Simulation summary

[DFT (PBEsol)] Zr (Fm-3m): bulk elastic modulus = 96 GPa [measured: Zr (hcp, P63/mmc): bulk modulus 95.3 GPa (298 K, self-consistent average of single-crystal elastic constants)]
[DFT (PBEsol)] Fe3Pt2Re3 (Amm2): formation energy = -0.09 eV per atom
[DFT (PBEsol)] InS4SnTa2 (P-6m2): mean atomic volume = 20.4 Å3/atom
[DFT (PBEsol)] InMg4Sb (R-3m): mean atomic volume = 25.9 Å3/atom
[DFT (PBEsol)] GeHfO4 (P312): min. optical phonon freq. at Γ (imag. as negative) = -79.57 cm⁻¹
[DFT (PBEsol)] In4N2PAs (I-42m): calculated energy gap = 0.00 eV
[DFT (PBEsol)] Cu2Sb (P4/nmm): mean atomic volume = 15.8 Å3/atom [measured: volume 16.28 Å³/atom (diffraction)]
[PBE+D3(BJ)] CaO3 (Pmm2): formation energy = -1.00 eV per atom